[PET-MAD-S 1.6+D3(BJ) (machine-learned potential)] rhombohedral Tl2O (dithallium oxide) (R-3m): volume = 23 Å³ per atom [experiment: volume = 22.51 Å³/atom (diffraction)]
[HSE12s] tetragonal RhPd3(100) surface (I4/mmm), 3.9 Å thick film (remark: doubtful: it includes the strain energy of another functional's geometry): surface energy = 1.6 J/m²
[rVV10] trigonal HgB2C8N8 (P-3m1), ultrathin sheet, 1-layer: cleavage energy = 0.4 J/m²
[DFT (PBEsol)] hexagonal SrCuBi(11-20) surface (P63/mmc), 4.6 Å thick film: ionization potential = 3.8 eV
[GAM] rhombohedral Al2AsSb (R-3m), neutral Al vacancy (V_Al), 28-atom host supercell, chemical potentials taken from the elemental phases (remark: doubtful: it includes the strain energy of another functional's geometry): formation energy = -0.9 eV
[HSE03] monoclinic Cu2CdGeS3Se(010) surface (Cm), 3.9 Å thick film: computed smallest direct gap = 2.709 eV
[r2SCAN meta-GGA] trigonal BaY2S3 (P-3m1), Br substituting for S (Br_S) (next to 3 Ba and 3 Y), 16.7% Br doping: density of states within about 0.4 eV of the Fermi level = 0.434 states/eV per atom
[mBEEF] MgPd6Ga8, (10-11) thin film, thickness ≈ 12 Å, indices referred to the ordered cell: work function = 4.6 eV